Calculations on Sn3GeO8 in C2/m with PBE yield a lattice constant a of 9.441 Å, a lattice constant b of 6.328 Å, a lattice constant c of 4.766 Å, a density of 6.494 g/cm³, a mean distance to the nearest neighbour of 1.990 Å and a β of the conventional cell of 90.23 °.

With PBE, we obtain for hexagonal Mg2ZnO3 in P-6m2 (-1.2% axial strain in the [1-100] direction) a lattice constant a of 3.488 Å, a lattice constant c of 12.94 Å, a density of 3.909 g/cm³, a mean distance to the nearest neighbour of 2.023 Å, a shortest distance from Mg to its first shell of neighbours of 2.022 Å and a longest distance from Mg to its first shell of neighbours of 2.172 Å.

Calculations on a nanosheet of AlGa2Sb3Te9 with PBEsol yield a lattice constant a of 7.093 Å, a mean distance to the nearest neighbour of 2.845 Å and a height between the outermost atoms of 6.982 Å.

Calculations on orthorhombic Ga2AlAs3 in Imm2 with PBE yield a lattice constant a of 4.066 Å, a lattice constant b of 12.18 Å, a lattice constant c of 5.736 Å, a density of 4.572 g/cm³, a mean distance to the nearest neighbour of 2.483 Å and a shortest distance from Ga to its first shell of neighbours of 2.488 Å.

With PBEsol, we obtain for rhombohedral AgInTe2 (silver indium telluride) in R3m a lattice constant a of 4.365 Å, a lattice constant c of 19.33 Å, a density of 7.463 g/cm³, a mean distance to the nearest neighbour of 2.853 Å, a shortest distance from Te to its first shell of neighbours of 2.761 Å and a longest distance from Te to its first shell of neighbours of 2.966 Å. In the lab, AgInTe2 (chalcopyrite, I-42d) shows a density of 6.12 g/cm³ (X-ray).

With PBE, we obtain for rhombohedral BiNiO3 (bismuth nickelate) in R3c (ferromagnetically ordered) a lattice constant a of 5.500 Å, a lattice constant c of 13.39 Å, a density of 8.968 g/cm³ and a mean distance to the nearest neighbour of 2.046 Å.

With r2SCAN, we obtain for NiWO4 in P2/c (+3% uniaxial strain along [100]) (remark: not the ground state) a lattice constant a of 4.720 Å, a lattice constant b of 5.597 Å, a lattice constant c of 4.871 Å, a density of 7.910 g/cm³, a mean distance to the nearest neighbour of 1.878 Å and a shortest distance from O to its first shell of neighbours of 1.805 Å. Experiment gives NiWO4 (P2/c) a = 4.599, b = 5.661, c = 4.907 Å (powder, on the paper's own axes).

Calculations on trigonal PtNi3Si2 in P-3m1 with PBE yield a lattice constant a of 3.961 Å, a lattice constant c of 5.265 Å, a density of 9.922 g/cm³ and a mean distance to the nearest neighbour of 2.394 Å.

With PBEsol, we obtain for monoclinic ordered PbS0.25Se0.5Te0.25 in Cm (+0.75% (100) biaxial strain) a lattice constant a of 14.28 Å, a lattice constant b of 4.372 Å, a lattice constant c of 7.561 Å, a density of 8.190 g/cm³, a mean distance to the nearest neighbour of 3.029 Å and a shortest distance from Se to its first shell of neighbours of 3.051 Å.

Calculations on TaNbW2S4Se4 in P-6m2 (-1.6% biaxial strain in the (0001) plane) with PBE+D3(BJ) yield a lattice constant a of 3.238 Å, a lattice constant c of 24.73 Å, a density of 8.030 g/cm³, a mean distance to the nearest neighbour of 2.490 Å, a shortest distance from Se to its first shell of neighbours of 2.526 Å and a longest distance from Se to its first shell of neighbours of 2.527 Å.

With PBEsol, we obtain for CdMnSeTe in Cm a lattice constant a of 18.83 Å, a lattice constant b of 4.376 Å, a lattice constant c of 8.679 Å, a density of 5.336 g/cm³, a mean distance to the nearest neighbour of 2.600 Å and a β of the conventional cell of 102.6 °.

Calculations on rhombohedral Al4NPAs2 in R3m (pressure: 3 GPa) with r2SCAN yield a lattice constant a of 3.719 Å, a lattice constant c of 36.73 Å, a density of 3.428 g/cm³, a mean distance to the nearest neighbour of 2.201 Å, a shortest distance from As to its first shell of neighbours of 2.349 Å and a longest distance from As to its first shell of neighbours of 2.410 Å.

With PBEsol, we obtain for trigonal Ta3Nb3CN2 in P3m1 (-0.75% (0001) biaxial strain) a lattice constant a of 3.079 Å, a lattice constant c of 14.61 Å, a density of 11.93 g/cm³, a mean distance to the nearest neighbour of 2.157 Å, a shortest distance from Ta to its first shell of neighbours of 2.145 Å and a longest distance from Ta to its first shell of neighbours of 2.166 Å.

Calculations on CoNi3Ge2Si2 in Pm (+1% biaxial strain in the (001) plane) with PBEsol yield a lattice constant a of 5.345 Å, a lattice constant b of 3.291 Å, a lattice constant c of 5.667 Å, a density of 7.271 g/cm³, a mean distance to the nearest neighbour of 2.294 Å and a shortest distance from Ge to its first shell of neighbours of 2.324 Å.

With PBE, we obtain for monoclinic NbW2Si6 in C2/m a lattice constant a of 8.613 Å, a lattice constant b of 3.245 Å, a lattice constant c of 9.748 Å, a density of 8.276 g/cm³, a mean distance to the nearest neighbour of 2.643 Å and a β of the conventional cell of 112.1 °.

With PBEsol, we obtain for monoclinic ordered Zr0.25Ti0.75MoSi2 in C2 (-0.75% axial strain in the [100] direction) a lattice constant a of 5.867 Å, a lattice constant b of 10.29 Å, a lattice constant c of 8.440 Å, a density of 5.864 g/cm³, a mean distance to the nearest neighbour of 2.564 Å and a shortest distance from Mo to its first shell of neighbours of 2.530 Å.

Calculations on hexagonal WHfS2Te2 in P-6m2 (-1% (0001) biaxial strain) with rev-vdW-DF2 yield a lattice constant a of 3.491 Å, a density of 8.145 g/cm³, a mean distance to the nearest neighbour of 2.647 Å, a shortest distance from Hf to its first shell of neighbours of 2.556 Å, a longest distance from Hf to its first shell of neighbours of 2.556 Å and a strain normal to the (0001) plane of 0.795 %.

Calculations on orthorhombic Cu6InBi in Pmm2 with PBE yield a lattice constant a of 4.263 Å, a lattice constant b of 5.678 Å, a lattice constant c of 5.140 Å, a density of 9.410 g/cm³, a mean distance to the nearest neighbour of 2.616 Å and a shortest distance from Cu to its first shell of neighbours of 2.507 Å.

With PBEsol, we obtain for Mg2MoN2F in P-6m2 a lattice constant a of 2.988 Å, a lattice constant c of 8.794 Å, a density of 4.678 g/cm³ and a mean distance to the nearest neighbour of 2.002 Å.

Calculations on tetragonal PtNi4Al5 in P4/mmm with PBEsol yield a lattice constant a of 2.891 Å, a lattice constant c of 14.71 Å, a density of 7.628 g/cm³ and a mean distance to the nearest neighbour of 2.502 Å.

Calculations on cubic BaSrFeBiO6 in F-43m (pressure: 8 GPa) with PBEsol (remark: not the ground state) yield a lattice constant a of 8.032 Å, a density of 7.509 g/cm³, a mean distance to the nearest neighbour of 2.077 Å, a shortest distance from Sr to its first shell of neighbours of 2.844 Å, a longest distance from Sr to its first shell of neighbours of 2.844 Å and a change in volume of -5.303 %.

Calculations on orthorhombic Tb2FeB2 in Cmc2_1 with PBE yield a lattice constant a of 3.529 Å, a lattice constant b of 13.62 Å and a lattice constant c of 6.828 Å.

Calculations on hexagonal Ba3SrNb2O9 in P6_3/mmc (-1.5% axial strain in the [1-100] direction) with PBEsol yield a lattice constant a of 5.927 Å, a lattice constant c of 15.95 Å, a density of 5.623 g/cm³, a mean distance to the nearest neighbour of 2.145 Å, a shortest distance from O to its first shell of neighbours of 1.870 Å and a longest distance from O to its first shell of neighbours of 2.154 Å. Experimentally, unstrained Ba3SrNb2O9 (P63/mmc) has a = 6.064, c = 15.38 Å (diffraction).

Calculations on rhombohedral LuYAl2O6 in R32 with r2SCAN yield a lattice constant a of 5.244 Å, a lattice constant c of 12.58 Å, a density of 6.880 g/cm³, a mean distance to the nearest neighbour of 1.951 Å, a shortest distance from Al to its first shell of neighbours of 1.882 Å and a longest distance from Al to its first shell of neighbours of 1.889 Å.